Calculated properties

According to GGA-PBEsol, a (010) slab of NiGe (nickel germanide) (space group Pmmn, orthorhombic) (8.4-Å-thick slab) has a calculated band gap of 0.0 eV.
At the GGA-PBE level, tetragonal tungsten trioxide (space group P4/nmm, tetragonal) shows a lattice constant a of 5.346 Å and a lattice constant c of 4.004 Å. When it is measured, a = 5.25, c = 3.915 Å (tetragonal, above 700 °C).
According to r2SCAN meta-GGA, α-diniobium carbide(100) (space group Pnma, orthorhombic) (5.4-Å-thick slab) has a work function of 3.3 eV.
At the GGA-PBEsol level, a neutral Sb_Bi center (next to 4 Se and 2 Te) in BiSbSeTe2 (space group P1, triclinic) (30-atom simulation cell) shows a mean outward shift of the defect site's first shell of neighbours of -0.055 Å and a largest shift of a host atom of 0.095 Å.
According to GGA-PBEsol, Y2PBrCl2 (space group Pmmm, orthorhombic) has an energy of mixing from Y2PCl3 and Y2PBr3 in the P4/mmm structure of 1.257 meV/atom.
According to HSEsol, a (11-20) slab of Al2CO (aluminum monoxycarbide) (space group P-6m2, hexagonal) (3.5-Å-thick slab) has a calculated smallest direct gap of 3.540 eV.
At the GGA-PBE level, zincblende tin carbide (remark: doubtful) shows a static dielectric constant of 15.
According to WC, InC(0001) (space group P6_3/mmc, hexagonal) (12.5-Å-thick slab) has a density of states within about 0.2 eV of the Fermi level of 0.347 states/eV per atom.
At the r2SCAN meta-GGA level, In3P2As (space group P-3m1, trigonal) shows a density of states within about 0.4 eV of the Fermi level of 0.423 states/eV per atom.
At the optB88-vdW level, a La_Ba center in BaAlBO3F2 (space group P-62c, hexagonal) (with 16.7% lanthanum) (remark: doubtful: the moment doesn't fit the electron count, so bands are partly filled on this k-mesh) shows a net spin moment of the cell of 0.889 μB and a largest spin moment on one atom of 0.739 μB.
According to GGA-PBE, In3GaAs4 (space group P3m1) has a formation energy of -0.2 eV/atom.
According to HSE06@PBE, GaBAsSb (space group R3m, rhombohedral) has a calculated band gap of 1.2 eV.
At the r2SCAN meta-GGA level, O3-type sodium cobalt oxide(11-20) (7.2-Å-thick slab) shows an ionization potential of 3.5 eV.
At the HSE06@PBE level, CsSbF6 (cesium hexafluoroantimonate) (space group R-3, rhombohedral) shows a calculated band gap of 7.8 eV.
At the GGA-PBE level, Si4GeSn3 (space group P2) shows a formation energy of 0.1 eV/atom.
According to GGA-PBEsol, a Ni_Li center in NaLiTaNbO6 (space group R3, rhombohedral) (1 out of 4) has a lattice constant a of 5.273 Å, a lattice constant c of 14.73 Å, a mean distance from the doped site to its 6 nearest neighbours of 2.173 Å and a change in volume per atom of -1.074 %.
At the revTPSS level, Co (space group Fm-3m) shows a density of states within about 0.4 eV of the Fermi level of 1.022 states/eV per atom, a spin polarisation near the Fermi level of -70.92 % and a largest spin moment on one atom of 1.668 μB. As measured, Co (cubic close-packed (fcc), nanocrystalline, Fm-3m) has an ordered moment of 1.8 μB (film, 21.6 nm, for Co, 300 K, SQUID magnetometry).
According to GGA-PBE, NbMn(010) (space group Cmmm, orthorhombic) (6.8-Å-thick slab) has a work function of 4.3 eV.
According to GGA-PBEsol, a (0001) film of AuAg3 (about 7 Å thick) has a work function of 4.8 eV.
At the DFT-LDA level, Na2MnN2(11-20) (space group P-3m1, trigonal) (8.9-Å-thick slab) shows a work function of 1.6 eV.
According to WC, LaOs2Si2(100) (space group I4/mmm, tetragonal) (4.2-Å-thick slab) has a density of states within about 0.2 eV of the Fermi level of 1.093 states/eV per atom.
At the PBE+D3(BJ) level, VOCl (vanadium(III) oxychloride) (space group Pmmn, orthorhombic) shows a formation energy of -1.8 eV/atom. As measured, it has a formation enthalpy of -602.5 kJ/mol, or -2.081 eV/atom (298 K).
At the WC level, PVO4(100) (space group I-4, tetragonal) (7.9-Å-thick slab) shows a calculated band gap of 0.4 eV.
At the PW91 level, face-centered cubic cadmium(111) (12.6-Å-thick slab) (remark: doubtful: it includes the strain energy of another functional's geometry) shows a surface energy of 0.2 J/m2. Experiment gives Cd (phase not stated) a mean surface energy of 0.675 J/m² (563 to 573 K).